Simulation summary

PBE0@PBE predicts that ZrSiO$_4$ [I4$_1$/amd, tetragonal] (-3% uniaxial deformation along [110]) has a theoretical smallest direct gap of 7.811 eV.

DFT-PBEsol gives Al$_2$AsSb [R3m, rhombohedral] (biaxially strained by +0.8% in the (10$\bar{1}$0) plane) an energy relative to the unstrained cell of 1.198 meV/atom and a mean in-plane stress, positive in tension of 0.949 GPa.

DFT-PBEsol gives a 2D slab of ZrSSe an energy of formation of -1.45 eV per atom.

optB88-vdW predicts that a 2D slab of ZrHfS$_2$Se$_2$ (same cell size and shape as ZrPtS$_2$Se$_2$) has a theoretical band gap of 0.39 eV.

RPBE predicts that FePtNi$_2$ [P3m1, trigonal] has a density of states within about 0.2 eV of the Fermi level of 1.217 states/eV per atom, a mean Fermi velocity of 2.566 10⁵ m/s, a spin polarisation near the Fermi level of -69.31 % and a largest spin moment on one atom of 2.834 μB.

SevenNet-l3i5 (machine-learned potential) gives VCd$_2$Ge [P4/mmm, tetragonal] a volume of 18.5 Å³ per atom.

DFT-PBEsol predicts that Ir$_2$Ni$_2$SiGe$_3$ [Pm, monoclinic] (biaxially strained by +3% in the (001) plane) has a lattice constant a of 5.582 Å, a lattice constant b of 3.568 Å, a lattice constant c of 5.766 Å, a density of 10.81 g/cm³, a mean distance to the nearest neighbour of 2.382 Å and a shortest distance from Ge to its first shell of neighbours of 2.374 Å.

DFT-PBEsol gives TiWN$_2$ [Pmm2, orthorhombic] a volume of 9.7 Å³ per atom.

DFT-PBEsol gives a 2D slab of WReS$_4$ a work function of 4.35 eV.

PET-OMAD-S (machine-learned potential) gives Pb$_6$Zn$_2$S$_3$Se$_5$ [Pm, monoclinic] a lowest optical phonon at the zone centre (negative if imaginary) of 28.10 cm⁻¹.

DFT (LDA) predicts that Ge5C3 [P-43m] has an energy of formation of 0.61 eV per atom.

DFT (LDA) gives Mg$_2$Ag$_3$Zn [R$\bar{3}$m, rhombohedral] a theoretical band gap of 0.00 eV.

DFT-PBEsol predicts that Pb$_2$HfTiO$_6$ [P4mm, tetragonal] (-1% uniaxial deformation along [001]) has a volume of 13.2 Å³ per atom.

DFT-PBE gives a 2D slab of HfS$_2$ an ionization potential of 6.42 eV.

LAK gives CdAl$_2$Se$_2$Te$_2$ [C2, monoclinic] a hole mass (harmonic mean over directions) of 0.395 m_e.

RPBE predicts that Fe$_3$PdN [Pm$\bar{3}$m, cubic] has a density of states within about 0.2 eV of the Fermi level of 0.807 states/eV per atom, a spin polarisation near the Fermi level of -77.13 %, a shear modulus (Hill average) of 90.69 GPa, a Young's modulus (Hill average) of 234.9 GPa, an elastic constant C11 of 308.2 GPa and an elastic constant C12 of 132.4 GPa.

DFT-r2SCAN predicts that InSc$_3$O$_6$ [Pm, monoclinic] has a volume of 12.6 Å³ per atom.

SevenNet-0 (machine-learned potential) predicts that MnHgSeTe [P3m1, trigonal] (remark: not the ground state) has a bulk modulus of 43 GPa.

PET-OMat-S (machine-learned potential) gives Co$_4$BC [I422, tetragonal] an energy of formation of 0.08 eV per atom.

MACE-MPA-0 (machine-learned potential) gives Cu2ZnSnSe4 [I-42m] a lowest optical phonon at the zone centre (negative if imaginary) of 56.91 cm⁻¹.

DFT-PBE gives KYAg8 [C2/m] a volume of 22.8 Å³ per atom.

PBE+D3(BJ) gives GaB5N4P2 [Amm2] a volume of 12.0 Å³ per atom.

AM05 gives FeSi-type RuSi a volume of 12.9 Å³ per atom.

revTPSS predicts that HfZr2Nb2N5 [R3m] (-0.8% biaxial strain in the (0001) plane) has a density of states within about 0.2 eV of the Fermi level of 0.344 states/eV per atom.

DFT-PBEsol predicts that a 2D slab of Ge$_2$S$_3$Se (remark: doubtful) has an ionization potential of 5.79 eV.

DFT-r2SCAN gives CsPt$_2$S$_3$ [R$\bar{3}$m, rhombohedral] a mean electron mass of 0.53 electron masses.

MACE-MPA-0 (machine-learned potential) gives LaNi$_3$B$_2$ [P6/mmm, hexagonal] a shear modulus (Hill average) of 84.37 GPa, a Young's modulus (Hill average) of 218.7 GPa, an elastic constant C11 of 286.9 GPa, an elastic constant C12 of 86.35 GPa, an elastic constant C13 of 139.6 GPa and an elastic constant C33 of 317.9 GPa.

As measured, unstrained HgSe (F-43m) has a highest zone-centre phonon of 133 cm⁻¹ (90 K, Raman scattering). PET-OMat-S (machine-learned potential) predicts that tiemannite (HgSe) (biaxially strained by -1.2% in the (001) plane) (remark: without LO-TO splitting) has a top optical phonon of 119 cm⁻¹.

DFT-r2SCAN predicts that MoCr3O8 [Cmmm] (at 1.5 GPa) has a density of states within about 0.4 eV of the Fermi level of 0.248 states/eV per atom, a spin polarisation near the Fermi level of 92.47 % and a largest spin moment on one atom of 2.623 μB.

DFT-r2SCAN gives ZrTiN$_2$Cl$_2$ [Pmm2, orthorhombic] a theoretical smallest direct gap of 1.389 eV.

DFT-r2SCAN gives TaNbAsP [Imm2, orthorhombic] (biaxially strained by +2% in the (001) plane) a density of states within about 0.2 eV of the Fermi level of 0.162 states/eV per atom.

DFT-PBE gives GeC2O6 [C222] (remark: doubtful) a hole mass (harmonic mean over directions) of 2.197 m_e.